Calculated properties

formula  symmetry  case  measured  theory  remark  result
Ti4AgC3  P63/mmc  -  -  r2SCAN meta-GGA  the magnetic order is undecided  magnetic moment 0.03 μB per atom
zinc-blende MgS  -  -  -  r2SCAN, without spin-orbit coupling, at 300 K  -  density-of-states mass of the electrons 0.28 mₑ; density-of-states mass of the holes 6.20 mₑ
Sb2O(SO4)(TeO3)  P-1  -  -  r2SCAN meta-GGA  -  magnetic moment 0.00 μB per atom
Fe2P2O7  P-1  -  volume 11.12 Å³/atom (diffraction)  r2SCAN+U  -  volume 11.2 Å³ per atom
CuCdGaS3  Cm  -  -  strained cells' levels (r2SCAN, without spin-orbit coupling)  -  electrons' deformation potential 5.3 eV
TiV2O4  Fd-3m  -  -  r2SCAN meta-GGA  -  magnetic moment 0.00 μB per atom
LaBiMn4O12  P-31m  temperature: 300  -  r2SCAN+U  -  share of the heat-carrying phonons' scattering that is by four-phonon collisions at 300 K by the Boltzmann equation in r2SCAN+U 4.2 %; free path beyond which half of the heat is carried at 300 K by the Boltzmann equation in r2SCAN+U 40.9 nm
ordered In0.5Ga1.5O3(10-1)  Cm  -  -  r2SCAN meta-GGA  -  surface energy 0.75 J/m²
SnAsSe3  R3m  -  -  r2SCAN+rVV10  -  plasma frequency along a 3.22 eV; plasma frequency along b 3.22 eV; plasma frequency along c 2.72 eV; highest plasma frequency of any direction 3.22 eV
SrPbTeO6  P312  -  -  r2SCAN meta-GGA  -  magnetic moment 0.00 μB per atom
half-Heusler MgPdSb  F-43m  gap: HSE06, wavelength: 365, period: 100, width: 30, height: 150  -  Meep, on PBEsol  -  wire-grid extinction ratio at 365 nm 35.3 dB; wire-grid transmittance at 365 nm 65 %
SnVO4  I41md  temperature: 300  -  r2SCAN+U  without scattering by spins  lattice thermal conductivity in its best direction at 300 K by the Boltzmann equation in r2SCAN+U 4.99 W/(m K); mean lattice thermal conductivity with one isotope of each element at 300 K by the Boltzmann equation in r2SCAN+U 4.84 W/(m K); lattice thermal conductivity along a at 300 K by the Boltzmann equation in r2SCAN+U 4.73 W/(m K); lattice thermal conductivity along b at 300 K by the Boltzmann equation in r2SCAN+U 4.73 W/(m K); lattice thermal conductivity along c at 300 K by the Boltzmann equation in r2SCAN+U 4.99 W/(m K)